Calculated properties

GaAlN2 (P3m1), +3.6% biaxial strain in the (0001) plane, other dimensions held by HSE06@PBE -> computed minimum direct band gap 3.150 eV
SnO$_2$ (tin(IV) oxide) (P4$_2$/nmc) by HSE06@PBE -> computed minimum direct band gap 2.621 eV; vs measured: SnO2 (P42/mnm): band gap = 3.5 eV (approximate)
Cu2PbO2 (C2/c), -2.25% biaxial strain in the (010) plane by LDA -> computed minimum direct band gap 0.677 eV; vs measured: unstrained Cu2PbO2 (C2/c): band gap = 1.7 eV (powder, optical measurement)
GeSn3S5Se3 (Pm) by r2SCANh -> computed minimum direct band gap 1.333 eV